Computed values

According to PBE, a (1 0 0) slab of Sc3In2GaN6 (C2/m, No. 12) (14.5 Å thick layer) has a work function φ of 4.14 eV.
At the r²SCAN level, a (11-20) slab of MgCdSTe (R3m, No. 160) (8.6 Å thick layer) shows a calculated Eg^dir of 2.340 eV.
At the B3LYP level, Cd substituting for In in InGaAlP3 (P3m1) (1 in 4) shows a calculated occupied-unoccupied gap of 0.000 eV.
According to r²SCAN, the (11-20) surface of HgMg3S2Se2 (P3m1) (4.1 Å film) has an electron affinity χ of 3.34 eV.
At the PBE level, the V_O× defect (site 4 of 6) in La3YO6 (P3m1, No. 156) (30-atom supercell) shows an average outward breathing displacement of the defect's nearest neighbours of 0.017 Å and a maximum change in position of a host atom of 0.106 Å.
At the HSE06@PBE level, a two-dimensional crystal of α-germanium monoselenide (Pnma, No. 62) (1-layer) shows a VBM depth below vacuum of 4.73 eV. In experiments on GeSe (orthorhombic (GeS-type, Pnma)), the ionisation energy is 5.47 eV (photoemission).
According to MACE-MPA-0 (machine-learned potential), the La_Ta defect in a sheet of TaWS4 (on 1 of 6 sublattice sites) has an energy of substitution of 0.60 eV.
At the LDA level, a (110) film of TiO2 (about 10 Å thick, with S for the outermost O) shows a total magnetic moment per atom of 0.01 μB/atom.
At the PET-MAD-S 1.6 (machine-learned potential) level, Zr3TeS2 (R32, No. 155) shows a K0 of 119 GPa.
At the PET-OMat-S (machine-learned potential) level, the Si_i× defect in α-trisilicon tetranitride (28-atom cell, N-rich growth conditions) shows a defect formation energy of 8.47 eV.
At the PBE level, the In_Zn defect in wurtzite zinc telluride (+0.8% (0001) epitaxial strain, dopant fraction 1/18) (remark: doubtful) shows a M_tot per cell of 0.243 μB and a largest local spin magnetic moment μ_spin of 0.050 μB.
According to SevenNet-0 (machine-learned potential), Ga3Al2Sb5 (R3m) has a formation energy per atom of -0.16 eV/atom.
At the PBEsol level, a (11-20) slab of HfZrN2 (P-6m2, No. 187) (9.5 Å thick layer) shows a work function φ of 3.87 eV.
According to RPBE, the (110) surface of SrHg (Pm-3m) (8.5 Å film) has a DOS near EF (about ±0.2 eV) of 0.620 states/eV per atom.
At the r²SCAN level, the (010) surface of CaF2 (Pnma) (5.3 Å film) shows an electron affinity χ of 1.03 eV.
At the SevenNet-l3i5 (machine-learned potential) level, ZnCdIn4O8 (F-43m, No. 216) shows a formation energy per atom of -1.48 eV/atom.
At the PBE+D3(BJ) level, a two-dimensional crystal of Mg2ClBr3 (P2/m, No. 10) (1-layer) shows a cleaving energy of 0.20 J/m².
At the EAM (force field) level, Co2Ni2CuPd3 (Pmm2) shows a polycrystalline transverse sound velocity of 2.218 km s⁻¹ and a ΘD (elastic) of 318.1 K.
At the PBE level, the Mo_Nb defect in Tl3NbSe4 (I-43m, No. 217) (on 1 of 4 sublattice sites) shows a cell parameter a of 8.028 Å, an average distance from the dopant site to its 4 nearest neighbors of 2.375 Å and a change in cell volume per atom of -0.488 %.
At the PBE+D3(BJ) level, the Bi_S defect in lithium sulphide (Li2S) (Immm, No. 71) (+3.6% (110) epitaxial strain, dopant fraction 1/8) shows a calculated largest gap near EF of 1.217 eV and a calculated occupied-unoccupied gap of 0.000 eV.
At the r²SCAN level, a two-dimensional crystal of W3Te2Se4 shows an electron affinity χ of 3.63 eV.
According to PET-OMat-S (machine-learned potential), HfTiS2Se2 (Pm) (remark: doubtful: it includes the strain energy of another functional's geometry) has a formation energy per atom of -1.30 eV/atom.
According to r²SCAN, the Fe_B× defect in iron hemiboride (Fe2B) (I4/mcm, No. 140) (24-atom supercell) has a DOS near EF (about ±0.4 eV) of 0.578 states/eV per atom, a spin polarization around the Fermi energy of -16.29 %, a M_tot per cell of 36.46 μB and a largest local spin magnetic moment μ_spin of 2.276 μB.
At the PBEsol level, Ge3Sn2SiN8 (Pm, No. 6) shows a Si–neighbour distance averaged over the 4 closest atoms of 1.794 Å and a Sn–neighbour distance averaged over the 4 closest atoms of 2.009 Å.